Simulation summary

SbSe [P-3m1, #164] | r2SCAN+rVV10 (remark: without LO-TO splitting) | top zone-centre optical mode: 203 1/cm
VP<sub>2</sub>O<sub>7</sub> [C2/c, #15] | r2SCAN+U (remark: without LO-TO splitting) | top zone-centre optical mode: 1331 1/cm
Tl<sub>2</sub>O [R-3m, #166] | r2SCAN+rVV10 (remark: without LO-TO splitting) | top zone-centre optical mode: 410 1/cm
V<sub>3</sub>CaO<sub>5</sub> [P2<sub>1</sub>/m, #11] | r2SCAN+U (remark: without LO-TO splitting) | top zone-centre optical mode: 640 1/cm
Cu2GeS3 [P31m] | r2SCAN (remark: without LO-TO splitting) | top zone-centre optical mode: 374 1/cm
RbH<sub>2</sub>PO<sub>4</sub> [I-42d, #122] | r2SCAN (remark: has imaginary modes; without LO-TO splitting) | top zone-centre optical mode: 1370 1/cm
K<sub>3</sub>VO<sub>10</sub>S<sub>2</sub> [P2<sub>1</sub>, #4] | r2SCAN (remark: without LO-TO splitting) | top zone-centre optical mode: 1274 1/cm
RhLi<sub>2</sub>F<sub>6</sub> [P4<sub>2</sub>/mnm, #136] | r2SCAN (remark: has imaginary modes; without LO-TO splitting) | top zone-centre optical mode: 650 1/cm
SnCrInF<sub>6</sub> [P3m1, #156] | r2SCAN+U+rVV10 (remark: without LO-TO splitting) | top zone-centre optical mode: 542 1/cm
W<sub>2</sub>SeS<sub>3</sub> [P-6m2, #187] | r2SCAN+rVV10 (remark: without LO-TO splitting) | top zone-centre optical mode: 437 1/cm
Al<sub>18</sub>Mo<sub>2</sub>Mg<sub>3</sub> [Fd-3m, #227] | r2SCAN (remark: without LO-TO splitting) | top zone-centre optical mode: 423 1/cm
InF3 [Pm-3m] | r2SCAN (remark: without LO-TO splitting) | top zone-centre optical mode: 549 1/cm
zircon-type CrCaO<sub>4</sub> | r2SCAN (remark: without LO-TO splitting) | top zone-centre optical mode: 944 1/cm
LiNbO3-type TiNiO<sub>3</sub> | r2SCAN+U (remark: without LO-TO splitting) | top zone-centre optical mode: 774 1/cm [measured: TiNiO3 (R-3): highest zone-centre phonon = 705 cm⁻¹ (powder, Raman spectroscopy)]
V<sub>2</sub>FeAg<sub>2</sub>RbO<sub>8</sub> [P-3, #147] | r2SCAN+U (remark: without LO-TO splitting) | top zone-centre optical mode: 925 1/cm
CaZn13 [Fm-3c] | r2SCAN (remark: without LO-TO splitting) | top zone-centre optical mode: 235 1/cm